We ran HSE06 on PbGe$_{3}$Te$_{4}$ (#160) (at 3 GPa) and found that its E$_{onset}$ (α = 10 μm⁻¹) is 1.260 eV, its reflectivity at 589 nm is 62.01 %, its refractive index at 589 nm is 5.308, its optical constant k at λ = 589 nm is 4.013, its refractive index at 193 nm is 1.505 and its optical constant k at λ = 193 nm is 2.143.

We ran HSE06+D3(BJ) on C$_{2}$H$_{9}$N$_{11}$O$_{8}$ (#15) (at 2 GPa) and found that its volume is 8.6 Å3/atom. Measurements on C2H9N11O8 (C2/c) at ambient pressure find a volume of 9.38 Å³/atom (250 K, diffraction).

We ran GGA-PBEsol on LiBa$_{4}$Bi$_{3}$O$_{12}$ (#229) (remark: doubtful: two programs disagree under PBEsol) and found that its calculated band gap is 0.46 eV.

We ran PBEsol+SOC on CrTi$_{2}$SiC$_{4}$ (#156) and found that its net spin moment is 0.25 μ_B/atom.

When AgAlFBr$_{3}$ (#1) is calculated with GGA-PBEsol, the volume is 29.5 Å3/atom.

When KTlBr$_{2}$ (#166) is calculated with r²SCAN, the bulk modulus B is 18 GPa.

We ran r²SCAN on Pd$_{2}$B (#58) and found that its maximum distance from Pd to its first-shell neighbors is 2.137 Å.

When MgPt$_{8}$ (#139) is calculated with EAM (force field), the lowest optical-branch frequency at the BZ center (negative for an imaginary mode) is 71.35 cm⁻¹.